Simulation summary

At the r2SCAN level, orthorhombic ScZrGe [Pnma] shows a net magnetic moment μ of 0.00 Bohr magnetons per atom.
According to PBE, tetragonal Ti5Se4 [I4/m] has a shear modulus G of 46 GPa and an E of 116 GPa.
At the r2SCAN+U level, monoclinic Na3Cu2Fe2O8 [Pm] shows a ρ of 4.41 g/cm^3, a signed distance to the hull of all other phases (positive above) of 77 meV per atom and a Fermi-level density of states of 0.39 per eV per atom.
At the PBEsol+DMFT at 600 K with no U on the anions level, monoclinic K3NiO3 [C2/m] (double counting: following, kelvin: 600) shows a relative DMFT spectral weight of the magnetic ions at the poorer gap edge (taken as 0 for no gap or a gap set by a wide band) of 40 %.
According to r2SCAN, KB2O3F [P321] has a formation energy from the elements of -2.71 eV per atom.
At the r2SCAN+U level, rhombohedral FeVO3 [R-3] shows a net magnetic moment μ of 0.60 Bohr magnetons per atom. Measurements on FeVO3 (phase not stated) find a saturation moment per atom of 0.03 μB (4.2 K, at 11 kG, weak net moment, vibrating coil magnetometer).
According to r2SCAN, rhombohedral Ba3Sc4O9 [R-3m] has a ρ of 5.31 g/cm^3, a signed distance to the hull of all other phases (positive above) of -14 meV per atom and a crystal binding energy relative to isolated atoms of 6.50 eV per atom.
At the PBE level, hexagonal TiV2B6 [P6/mmm] shows a net magnetic moment μ of 0.00 Bohr magnetons per atom.
According to r2SCAN+rVV10, orthorhombic stannous sulfide (SnS) [Ama2] has a Sn s character of the valence band edge of 41 %.
At the r2SCAN level, cubic DyRh3C [Pm-3m] shows a shear modulus G of 83 GPa and an E of 222 GPa.
At the LDA level, monoclinic Bi4O5Se [P2/c] (compare: mixture) shows a LDA equilibrium volume of 16.94 Å3/atom and a LDA-calculated formation enthalpy ΔH_f at 0 K of -1.285 eV per atom.
At the PBE level, tetragonal AgRuF6 [P42/mcm] shows a formation energy from the elements of -1.61 eV per atom.
According to r2SCAN, tetragonal RbK4NaO3 [P4/nmm] has a ρ of 2.85 g/cm^3, a signed distance to the hull of all other phases (positive above) of 35 meV per atom and a crystal binding energy relative to isolated atoms of 2.68 eV per atom.
According to HSE06, RbCdBr3 [P63/mmc] has a calculated smallest valence-to-conduction band separation at the same k-point of 4.01 eV, a ρ of 4.13 g/cm^3 and a signed distance to the hull of all other phases (positive above) of 17 meV per atom. Experimentally, RbCdBr3 (NH4CdCl3 type, Pnma) has a density of 4.68 g/cm³.
At the HSE06 level, hexagonal lithium borocarbide (LiBC) [P63/mmc] shows a calculated VBM–CBM gap of 1.58 eV.
According to r2SCAN, hexagonal LuPt3B2 [P6/mmm] has a ρ of 15.61 g/cm^3, a signed distance to the hull of all other phases (positive above) of 241 meV per atom, a crystal binding energy relative to isolated atoms of 6.20 eV per atom and a Fermi-level density of states of 0.51 per eV per atom.
At the r2SCAN level, tetragonal CrVMoO6 [P42nm] shows a signed distance to the hull of all other phases (positive above) of 26 meV per atom and a Fermi-level density of states of 0.31 per eV per atom.
At the PBE level, cubic Sr2AuAs [Fm-3m] shows a ρ of 6.62 g/cm^3, a signed distance to the hull of all other phases (positive above) of 8 meV per atom and a crystal binding energy relative to isolated atoms of 3.28 eV per atom.
According to r2SCAN, rhombohedral Ho5Th3S6 [R-3m] has a K_0 of 96 GPa.
According to r2SCAN+U, monoclinic Li2CoSnO4 [P2/c] has a volume per atom of 9.9 Å3/atom.
According to HSEsol, rhombohedral Ba2ThSnO6 [R-3] has a calculated smallest valence-to-conduction band separation at the same k-point of 6.29 eV, a calculated E_g^SOC of 5.43 eV, a ρ of 7.62 g/cm^3 and a signed distance to the hull of all other phases (positive above) of 43 meV per atom.
According to r2SCAN0, rhombohedral K3LuBr6 [R3] has a formation energy from the elements of -2.12 eV per atom.
At the DD-RSH-CAM with spin-orbit coupling level, GeCl2 [Pnma] shows a calculated bandgap difference (lowest direct − fundamental, DD-RSH-CAM) of 0.07 eV.
According to r2SCAN+rVV10, Li2CO3 [C2] has a volume per atom of 9.7 Å3/atom. In the lab, Li2CO3 (C2/c) shows a volume of 9.74 Å³/atom (diffraction).
At the r2SCAN+U level, trigonal Fe3Si2O5(OH)4 [P31m] shows a ρ of 3.31 g/cm^3 and a signed distance to the hull of all other phases (positive above) of -6 meV per atom. Experimentally, it has a density of 3.15 g/cm³ (greenalite, calculated from X-ray cell).
At the r2SCAN level, monoclinic FeCr2Te4 [C2/m] shows a net magnetic moment μ of 1.40 Bohr magnetons per atom.
At the r2SCAN+rVV10 level, tetragonal chromium(III) oxide chloride (CrOCl) [I4/m] shows a largest site-resolved magnetic moment of 2.36 μ_B, a μ_0M of 0.78 T and an energy change from FM to the most stable non-FM ordering of 5.8 meV per magnetic atom.
According to r2SCAN, harmonic, trigonal Be2Os(CN)6 [P-31m] has a minimum optical phonon frequency at q = 0 (r2SCAN, imaginary given as negative) of -337 cm-1, a highest zone-centre mode frequency from r²SCAN, neglecting LO–TO splitting of 2178 cm-1, a minimum r2SCAN phonon frequency at cell-doubling zone-boundary points (negative if imaginary) of -356 cm-1, a most negative vibrational frequency with the r2SCAN meta-GGA (0 if all frequencies are real) of -356 cm-1 and a maximum phonon energy ħω_max (r²SCAN) of 2178 cm-1.
At the PBEsol level, hexagonal trilithium niobate (Li3NbO4) [P63mc] shows a net magnetic moment μ of 0.00 Bohr magnetons per atom.
At the HSE06 level, NaTl2YCl6 [R-3] shows a calculated smallest valence-to-conduction band separation at the same k-point of 5.16 eV.
At the r2SCAN level, orthorhombic Ba3AsTe [Fddd] shows a largest site-resolved magnetic moment of 0.04 μ_B, a μ_0M of 0.05 T, an absolute value of the spin polarization at E_F of 34 % and an energy change from FM to the most stable non-FM ordering of 27 meV per magnetic atom.
At the r2SCAN level, monoclinic Bi2Mn3O8F2 [C2/m] shows a net magnetic moment μ of 0.00 Bohr magnetons per atom.